DFT results

r²SCAN gives Sr4Ti4O11 in Amm2 a formation energy of -3.3 eV per atom.
r²SCAN predicts that tetragonal GeHfTe in P4/nmm has a shear modulus of 33 GPa and a Young's modulus of 78 GPa.
the study of a defect (r2SCAN, against HSE06's band edges) predicts that a nickel substitutional on bismuth in tetragonal Bi2BrO4Sm in P4/mmm has a defect's formation energy in mid-gap, under the growth that favours it of 1.59 eV.
r²SCAN predicts that rhombohedral HfMg2Sc2 in R-3m has a density of 4.47 g/cm³, an energy above competing phases of 52 meV/atom, a cohesive energy of 3.55 eV/atom and a states at Fermi level of 0.87 per eV per atom.
r²SCAN gives tetragonal FeRh4 in I4/m a bulk modulus of 250 GPa.
r²SCAN predicts that CaPt3As in P4/nmm has a formation energy of -0.8 eV per atom.
the study of adsorption in HSE06+D4 (starting from r2SCAN's structures) gives the (10-12) surface plane of trigonal CdMg2O3 in P-3m1 (remark: at this coverage) an adsorption energy of H by HSE06+D4 of 0.34 eV.
r2SCAN+rVV10 predicts that NbV3C2 in Imma has a density of 6.33 g/cm³, an energy above competing phases of 105 meV/atom, a cohesive energy of 6.65 eV/atom and a states at Fermi level of 0.65 per eV per atom.
G0W0 with spin-orbit coupling gives orthorhombic BaN2Si in Cmce a theoretical band gap of 4.6 eV. When it is measured, the optical gap is 4.1 eV (roughly, at an unstated temperature).
r²SCAN gives the (001) surface of HfCrSi in Pnma a work function of 3.9 eV.
a fit to the RPA's screening (on r2SCAN's bands) gives BaZrN2 in P4/nmm an inverse range of the screening of 1.34 Å⁻¹.
r²SCAN predicts that MAX-phase CGaTa2 (remark: −1.65 eV on another face) has an adsorption energy of CO by r2SCAN of -2.803 eV.
HSE gives orthorhombic La2PSi in Cmcm a formation energy of -1.3 eV per atom.
r2SCAN+U+rVV10 predicts that PbTiO3 in R-3 has a shear modulus of 31 GPa and a Young's modulus of 76 GPa. Experiment gives PbTiO3 (P4mm) a Young's modulus of 81 GPa (298 K).
HSE06 with spin-orbit coupling where it matters, at 300 K gives rhombohedral Al2Cd2O5 in R3m a density-of-states mass of the electrons in HSE06 of 0.32 mₑ.
r²SCAN gives the (10-1) surface plane of monoclinic O6PbTi2 in C2/m (remark: with the H2O split) an adsorption energy of H2O on a metal or metalloid ion of -1.31 eV and an adsorption energy of H2O on a metal or metalloid ion less that of NH3 of 0.00 eV.
band alignment (HSE06, as a correction to r2SCAN+rVV10) gives the (0001) surface plane of hexagonal Cl2DyH in P63/mmc a margin for making hydrogen at pH 7 by HSE06 of 1.57 eV, a margin for making oxygen at pH 7 by HSE06 of 2.58 eV and a limiting margin for splitting neutral water by HSE06 at the most stable face of 1.57 eV.
G₀W₀@r2SCAN predicts that Ruddlesden-Popper Fe2O6Sr3 (start: r²SCAN) has a band gap by G0W0 from r2SCAN of 2.75 eV, a least direct gap within one spin by G0W0 from r2SCAN of 2.90 eV, a splitting of the conduction edge between the spins by G0W0 from r2SCAN of 0.00 eV and a splitting of the valence edge between the spins by G0W0 from r2SCAN of 0.00 eV.
derived from a search for surface states (r2SCAN) gives tetragonal BeMgTe2 in I-42d (remark: may differ on a face or cut of like energy) a share of the crystal's semilocal gap that the face keeps of 100 %.
r²SCAN gives arsenopyrite AsFeS a shear modulus of 130 GPa and a Young's modulus of 304 GPa.
QSGW with the vertex predicts that orthorhombic MoO6W in Amm2 has a band gap by QSGW with the vertex of 3.61 eV and a least direct gap by QSGW with the vertex of 3.64 eV.
r2SCAN+rVV10 predicts that Ge2Te3 in P-1 has a formation energy of 0.0 eV per atom.
G0W0 with spin-orbit coupling predicts that rhombohedral AsInSeZn in R3m has a theoretical band gap of 1.0 eV.
r²SCAN gives hexagonal Rh3Sb2 in P-6m2 a magnetic moment of 0.0 μB per atom.